| Formula | Symmetry | System | expt. | Method | Remark | Volume per atom [Å³/atom] |
|---|---|---|---|---|---|---|
| moissanite-6H (carborundum) | - | initialized in the P63mc phase | volume = 10.36 Å³/atom (6-layer polytype, diffraction) | DFT-LDA | - | 10.2 |
| Mg2SnZnO4 | I4mm | - | - | DFT (PBEsol) | - | 11.6 |
| SbTaS4 | Cm | 4.5 GPa | - | DFT-LDA | - | 19.0 |
| Sc3GaN4 | Cmmm | - | - | MACE-MPA-0+D3(BJ) (machine-learned potential) | - | 10.8 |
| copper indium oxide (CuInO2) | P4mm | 12 GPa | CuInO2 (R-3m) at ambient pressure: volume = 13.60 Å³/atom (diffraction) | PBE+D3(BJ) | - | 11.2 |
| PtPdSi | F-43m | -3% uniaxial strain along [001] | - | rev-vdW-DF2 | - | 15.5 |
| Ga3AlN4 | P3m1 | +1.6% uniaxial strain along [0001] | - | LAK | - | 11.6 |
| ZrS2 | Fm-3m | - | - | DFT (PBEsol) | - | 19.8 |
| LuCuSn | P6_3mc | biaxial ε∥ = +1.6%, (10-10) plane | - | PET-OMAD-S (machine-learned potential) | - | 20.5 |
| zinc-blende aluminium antimonide | - | - | volume = 28.86 Å³/atom (diffraction) | DFT (r2SCAN) | - | 29.6 |
| LiZn | P4/mmm | - | LiZn (Fd-3m): volume = 15.14 Å³/atom (diffraction) | DFT (PBEsol) | doubtful | 14.2 |
| CsNb2N6 | Fd-3m | 7.5 GPa | - | MACE-MPA-0 (machine-learned potential) | - | 16.6 |
| Zr3SiO8 | P2/m | - | - | DFT (PBE) | - | 11.8 |
| Zn6S5Te | Cm | - | - | DFT (PBE) | - | 21.6 |
| ZnSnN2 | P3m1 | - | - | DFT-LDA | - | 13.1 |
| Ti3Co3Ge2Si | P-62m | - | - | PET-OMat-S (machine-learned potential) | - | 13.5 |